* ramsdellite-type TiO2, under 10 GPa pressure: PET-OMAD-S (machine-learned potential) atomic volume 10 Å³/atom; vs experimental value: TiO2 (Pnma) at ambient pressure: volume = 11.43 Å³/atom (diffraction)
* MgZnGeO4 (space group Cmc21): DFT (r2SCAN) atomic volume 10 Å³/atom
* orthorhombic TaAu (space group #51): r2SCAN+SOC atomic volume 17 Å³/atom
* LaAg2Al2 (space group I4/mmm): DFT (PBEsol) atomic volume 21 Å³/atom
* trigonal Mg2Cd2S3Se (space group #156): DFT (PBEsol) atomic volume 24 Å³/atom
* cubic KTaO3: DFT-LDA atomic volume 12 Å³/atom; vs experimental value: volume = 12.69 Å³/atom (298 K, diffraction)
* tetragonal ZrV2Al2 (space group #127): DFT (r2SCAN) atomic volume 16 Å³/atom
* LuScB2O6 (space group R-3): DFT (PBEsol) atomic volume 11 Å³/atom